| formula | space group | system | method | remark | result | observed |
|---|---|---|---|---|---|---|
| InGaS3 | P31c | - | HSE06 | - | calculated band gap E_g 2.00 eV | InGaS3 (P61): band gap 2.73 eV (imaging spectroscopic ellipsometry) |
| HfNBr | Pmmn | - | HSE06 | - | calculated E_g^dir 3.23 eV | - |
| Ca10V6O25 | P-6 | - | r2SCAN+rVV10 | - | mean atomic volume 14.1 Å³/atom | - |
| Pb2Al2O5 | Pbam | - | r2SCAN | - | mean atomic volume 14.5 Å³/atom | - |
| LiMg3Ga3Te8 | P-4 | - | the study of doping limits (r2SCAN, against HSE06's band edges) | - | E_F − E_V at the p-type doping limit 0.81 eV; n-type Fermi-level pinning position below the conduction band edge 0.88 eV; lesser of the p-type doping limit above E_V and the n-type doping limit below E_C 0.81 eV | - |
| Fe9Ga | P4/m | - | r2SCAN | - | mean atomic volume 11.9 Å³/atom | - |
| NaLiO | P4/nmm | - | HSE06 | - | calculated E_g^dir 5.10 eV | - |
| Ba3PdRu2O9 | P6_3/mmc | - | r2SCAN | - | bulk modulus K 113 GPa | - |
| WC-type niobium nitride(20-21) surface | P-6m2 | - | r2SCAN | - | surface energy per unit area 2.95 J m⁻² | - |
| Zr24Sn7RuO64 | Cm | - | HSE06 | - | bandgap calculated with spin–orbit coupling (SOC) 3.43 eV | - |
| Be2SnSiP4(101) surface | I-4 | - | r2SCAN | may be polar | surface energy per unit area 1.22 J m⁻² | - |
| SiAsS | P2/m | - | HSE06+D3 | - | mean atomic volume 22.4 Å³/atom | - |
| LiY15In15AsO48 | P1 | - | HSE06 | - | net spin moment 0.00 μB/atom | - |
| thallium tungstate | Pnma | - | r2SCAN | - | mean atomic volume 20.4 Å³/atom | - |
| Si7O4N2 | P2_1 | - | r2SCAN | - | D_calc 2.55 g/cm³; energy above the convex hull of competing phases 90 meV atom⁻¹; cohesive energy E_c 5.77 eV per atom | - |
| Pb12O17 | P2/m | - | r2SCAN | - | bulk modulus K 49 GPa | - |
| scandium chromate | Fmm2 | - | PBEsol with ACBN0's U's | - | mean Hubbard parameter U for the p states of the most electronegative anion (ACBN0) 7.8 eV | - |
| indium sulfide | Ia-3 | - | r2SCAN+rVV10 | - | average surface energy of the equilibrium crystal shape 0.46 J m⁻²; equilibrium morphology flatness 1; Wulff shape elongation 1; 5 nm particle formation energy -0.632 eV per atom | - |
| SrRhGa4(101) surface | Pmma | - | r2SCAN | - | WF 3.27 eV | - |
| germanium disulfide | P4_2/nmc | - | r2SCAN+rVV10 | - | D_calc 3.32 g/cm³; energy above the convex hull of competing phases 24 meV atom⁻¹; cohesive energy E_c 3.78 eV per atom | GeS2 (phase not stated): density 2.94 g/cm³ (287 K), cohesive energy 3.63 eV per atom (heats of formation) |
| Li11Mg2Ga5Al6O24 | C2/m | - | evGW0 from r2SCAN | - | minimum direct band gap (evGW0) 8.44 eV | - |
| Ta2W4Mo3 | I4mm | - | r2SCAN | - | net spin moment 0.00 μB/atom | - |
| Tl2Ta4O11 | R-3c | - | HSE06 | - | net spin moment 0.00 μB/atom | - |
| Sc15Mg6B18F2 | P31m | - | r2SCAN | - | D_calc 3.09 g/cm³; energy above the convex hull of competing phases 50 meV atom⁻¹; cohesive energy E_c 5.32 eV per atom; density of states at the Fermi level 0.38 per eV per atom | - |
| Cd3(CO3)2 | R-3c | - | HSE06 | - | calculated E_g^dir 4.04 eV; bandgap calculated with spin–orbit coupling (SOC) 4.04 eV | - |
| Au4PaSb3P8F48 | P-1 | - | HSE06+D3 | - | net spin moment 0.00 μB/atom | - |
| CsCu2Al3O6 | P2_1/m | - | r2SCAN | - | largest site-resolved magnetic moment 0.07 μ_B; μ_0M 0.00 T; absolute spin polarisation at the Fermi level 85 %; energy of the lowest non-ferromagnetic order relative to the ferromagnetic state 5 meV per magnetic atom | - |
| V3B7 | C2/m | - | r2SCAN | - | ΔE_f -0.67 eV per atom | - |
| NaBeN | Cmce | - | r2SCAN | - | mean atomic volume 10.8 Å³/atom | - |
| La6(NH2)2As5 | C2/m | (001) surface | rev-vdW-DF2 | - | surface energy per unit area 0.11 J m⁻² | - |
| NiRuP6(010) surface | C2/m | spin-unpolarized | r2SCAN | - | surface energy per unit area 1.18 J m⁻² | - |
| Hf5Ti2N8 | C2/m | He at an interstitial site | r2SCAN | in a cell of 15 atoms | binding energy (BE) of one additional He atom -0.75 eV; volume change on inserting one He atom 1.4 Å3 | - |